According to GGA-PBEsol, shandite Co3Sn2S2 has a density of electronic states g(E) within roughly 0.4 eV on either side of the Fermi level of 0.557 states/eV per atom, a spin polarization near the Fermi level of 14.83 % and a maximum spin magnetic moment on a single atom of 0.318 Bohr magnetons. In experiments on it, the ordered moment is 0.269 μB (rhombohedral shandite-type kagome, for Co, 2 K, neutron powder diffraction).
According to HSE, substitutional In on the Ga site in Zr2GaC (R3m) (site fraction 1/7) has a density of electronic states g(E) within roughly 0.4 eV on either side of the Fermi level of 0.273 states/eV per atom.